Computed values

Compound, Space group, System, Functional, Result, measured
Cr₂O₃, "R3̄c, no. 167", cell and ions relaxed in r2SCAN+U, "r2SCAN+U with independent particles and HSE06's gap, at 589 nm", n 2.33; n_max − n_min 0.0364, refractive index 2.551 (visible)
defect chalcopyrite Ga₂ZnSe₄, -, -, HSE06, calculated minimum direct band gap 2.46 eV, "band gap 2.2 eV (defect chalcopyrite, 298 K, approximate)"
ZnBaOS, "Cmcm, no. 63", geometry: r2SCAN, r2SCANh, calculated minimum direct band gap 3.69 eV, -
gaspéite (NiCO₃), -, -, revTPSS, spin moment of nickel 1.60 μ_B, "ordered moment 1.9 μB (for Ni, at 4.5 K, by neutron diffraction, on a powder)"